DFT results

PtCoAl in P63/mmc; r2SCAN (remark: doubtful); volume: 13.1 Å³ per atom
orthorhombic CoPtZrSi2 in F222; PET-OMat-S (machine-learned potential); volume: 14.8 Å³ per atom
trigonal Ba2CaScTi2O9 in P-3m1; LDA; volume: 12.3 Å³ per atom
rock-salt YSe in Fm-3m, at 4.5 GPa; rSCAN; volume: 22.6 Å³ per atom; vs observed: YSe (Fm-3m) at ambient pressure: volume = 23.76 Å³/atom (diffraction)
trigonal SiP2O6F2 in P-3; MACE-MPA-0+D3(BJ) (machine-learned potential); volume: 12.5 Å³ per atom
Ga4Al4AsPSb6 in Cm, at 1.5 GPa; PBEsol; volume: 26.4 Å³ per atom
tetragonal VCrFe4Pt18 in I4/mmm; PET-OMat-S (machine-learned potential) (remark: not the ground state); volume: 14.9 Å³ per atom
rhombohedral Mg3Hg4Se2Te5 in R3m, at 2 GPa; r2SCAN; volume: 31.2 Å³ per atom
trigonal HfSnPtSe6 in P3m1; rev-vdW-DF2; volume: 24.1 Å³ per atom
Sr3Zn4Si2 in C2/m; r2SCAN; volume: 24.2 Å³ per atom
orthorhombic TiMnCoPt in Pmmm; MACE-MPA-0 (machine-learned potential); volume: 13.7 Å³ per atom
hexagonal TiZnGa in P63/mmc; MACE-MPA-0 (machine-learned potential); volume: 15.1 Å³ per atom